Computed values

orthorhombic K₂PO₃F (space group Pnma, No. 62), uniaxial [100] strain of +1.2% | r2SCAN | volume: 16.2 Å³/atom; vs expt.: unstrained K2PO3F (Pnma): volume 16.29 Å³/atom (diffraction)
orthorhombic ordered Hf₀.₂₅Zr₀.₇₅O₂ (space group Cmmm, No. 65) | PBEsol | lattice constant a: 7.149 Å | lattice constant b: 10.11 Å | lattice constant c: 3.575 Å | density: 7.457 g/cm³ | mean distance to the nearest neighbour: 2.182 Å | shortest distance from Zr to its first shell of neighbours: 2.187 Å
Ga2SeS (space group P-6m2) | PBE+D3(BJ) | mean electron effective mass: 0.16 m_e
rhombohedral ordered Ge₁.₅Sn₁.₅N₄ (space group R3̄m, No. 166) | rSCAN | mean electron effective mass: 0.16 m_e
Ag2Cu3NiIn2 (space group R3m), at 3 GPa | PBE | lattice constant a: 4.413 Å | lattice constant c: 21.88 Å | density: 9.377 g/cm³ | mean distance to the nearest neighbour: 2.620 Å | mean distance from the In site to its first shell of neighbours: 2.795 Å
rhombohedral V₆Ag₆Zn (space group R3̄m, No. 166) | PBE | formation energy: 0.48 eV/atom
monoclinic AlSc₂N₃ (space group C2/m, No. 12), ordering with C2/m symmetry, 44% of pairs unlike | TPSS (remark: doubtful: it includes the strain energy of another functional's geometry) | formation energy: -1.71 eV/atom
orthorhombic ordered TaAs₀.₅P₀.₅ (space group Imm2, No. 44), uniaxially strained by +4.5% along [010], zero transverse strain | PBE | mean distance to the nearest neighbour: 2.592 Å | shortest distance from As to its first shell of neighbours: 2.656 Å | longest distance from As to its first shell of neighbours: 2.671 Å
tetragonal AlTaO₄ (space group P4̄m2, No. 115), using the ScTaO₄ cell parameters | r²SCAN+D3(BJ) | calculated band gap: 3.03 eV
orthorhombic LuAlO₃ (space group Imma, No. 74), applied [100]–[010] shear of +1.5% | r2SCAN | hole mass (harmonic mean over directions): 1.104 m_e | energy relative to the unstrained cell: 0.673 meV/atom | shear stress: 1.485 GPa
orthorhombic ordered W₀.₅Mo₀.₅ (space group Cmme, No. 67), under an applied pressure of 12 GPa | PBE | density of states within about 0.2 eV of the Fermi level: 0.545 states/eV per atom | mean Fermi velocity: 7.595 10⁵ m/s
ZnSnO2 (space group P4mm) | r2SCAN (remark: doubtful: it includes the strain energy of another functional's geometry) | formation energy: -1.27 eV/atom
wurtzite ZnTe (space group P6₃mc, No. 186) | Stillinger-Weber (force field) | volume: 28.4 Å³/atom; vs expt.: volume 27.59 Å³/atom (diffraction)
MoReTe₄, freestanding sheet | PBE | work function: 4.40 eV
antiperovskite Fe3GaN (space group Pm-3m), no spin | r2SCAN (remark: doubtful: the average over energy may be far from the value at the Fermi level itself, and can even change the other way) | density of states within about 0.4 eV of the Fermi level: 0.977 states/eV per atom
monoclinic Be₃Cu (space group C2/m, No. 12) | LDA | lattice constant a: 7.852 Å | lattice constant b: 2.658 Å | lattice constant c: 7.108 Å | density: 4.483 g/cm³ | mean distance to the nearest neighbour: 2.189 Å | β of the conventional cell: 115.2 °